crystal  symmetry  method  atomic volume [Å³ per atom]  expt.
scandium platinum silicide ScPt₂Si₂  C2/m, monoclinic  r²SCAN  16.5  -
ordered Ba₀.₁₈₇₅Sr₀.₇₅Ca₀.₀₆₂₅  P4/mmm, tetragonal  r²SCAN  58.3  -
Hf₃GeN₂  P6₃/mmc, hexagonal  r²SCAN  13.9  -
La₆P₃SeS₂  C2/m, monoclinic  r2SCAN+rVV10  26.9  -
La₃MgPt₂AuIn₂  Amm2, orthorhombic  r²SCAN  24.3  -
thallium terbium erbium telluride Tl₃TbEr₂Te₆  C2/m, monoclinic  r2SCAN+rVV10  33.7  -
cobalt uranium oxide Co₃U₂O₈  Pnnm, orthorhombic  r2SCAN+U  12.5  volume 12.45 Å³/atom (diffraction)
Ba5Fe4S11  Pmn21  r2SCAN+rVV10  25.7  volume 25.83 Å³/atom (diffraction)
samarium palladium antimonide SmPdSb₂  P4/nmm, tetragonal  r²SCAN  24.2  -
cesium uranium chloride CsUCl₅  C2/c, monoclinic  r2SCAN+U  35.0  -
manganese nickel phosphide MnNiP  Pnma, orthorhombic  r²SCAN  11.9  -
SrTaTeO₆  P-31c, trigonal  r²SCAN  14.9  -
intermetallic MgGaBi  F-43m, cubic  r2SCAN+rVV10  26.3  -
intermetallic ScTaAl  P4/nmm, tetragonal  r²SCAN  20.1  -
La₆RhSe₃S₂  C2/m, monoclinic  r2SCAN+rVV10  27.0  -
platinum aluminum silicide PtAl₄Si  R-3m, rhombohedral  r²SCAN  17.5  -
Sc2Pd9Te  P4/mmm  r²SCAN  16.0  -
C13H13BrN2O3  P-1  r2SCAN+rVV10  9.7  -
intermetallic CaMgNi  Pnma, orthorhombic  r²SCAN  21.0  -
Nb₈C₃N₂  C2/m, monoclinic  r²SCAN  13.0  -
CrNi5Zn4  P4/mmm  r²SCAN  11.6  -
intermetallic ZrCoZn₅  P4/mmm, tetragonal  r²SCAN  15.8  -
TiH₂Cl₃  P6₃/mmc, hexagonal  r2SCAN+U+rVV10  20.6  -
intermetallic PdAgZn₄  Cmmm, orthorhombic  r²SCAN  14.4  -